Computed values

[DFT-PBEsol] discandium carbide (Sc2C) [P-3m1, no. 164]: net magnetic moment = 0.00 μB per atom
[DFT-r2SCAN] barium tetragermanate (BaGe4O9) [C2, no. 5], no spin: volume = 13.0 Å³ per atom [observed: BaGe4O9 (P3): volume = 13.17 Å³/atom (diffraction)]
[DFT-r2SCAN] magnesium aluminate (MgAl2O4) [I41/amd, no. 141], (001)-oriented surface: ionization potential = 5.85 eV
[r2SCAN+rVV10] CdThSe3 [Cmcm, no. 63]: net magnetic moment = 0.00 μB per atom
[DFT-PBEsol] Ta11CrGe24 [C222]: formation energy = -0.29 eV per atom
[r2SCAN+rVV10] (100)-oriented BaAg2GeS4 surface [I222, no. 23]: ionization potential = 5.37 eV
[DFT-r2SCAN] Th7Co4Ge2Si7 [Pm], interstitial He: binding energy of one added He atom = -0.87 eV, volume that one added He atom takes up = 3.1 Å³, change of the cell's net moment with one He atom added = 0.03 μB
[DFT-r2SCAN] (001)-oriented HfPt5Si surface [P4/mmm, no. 123]: surface energy = 1.49 J/m²